Computed values

Compound	Space group	System	experiment	Theory	Remark	Result
MgAuZn₂Se₄	I-42m	-	-	PET-OMAD-S (machine-learned potential)	doubtful: the cell is unstable against strain in DFT	VRH shear modulus G 14.89 GPa; aggregate Young's modulus Y (VRH) 41.21 GPa; C11 66.32 GPa; C12 49.65 GPa; C13 56.99 GPa; C33 84.88 GPa
AlB2-type tungsten diboride	P6/mmm	-	volume = 8.03 Å³/atom (diffraction)	r²SCAN	-	mean atomic volume 8.7 Å³/atom
MgZnTe₂	P-4m2	-0.75% (001) biaxial strain	-	r2SCAN+D4	-	energy relative to the unstrained structure 0.574 meV per atom; mean biaxial stress (tension positive) -0.403 GPa
In₂AlGaP₂Sb₂	Pm	-	-	TM	-	mean atomic volume 26.7 Å³/atom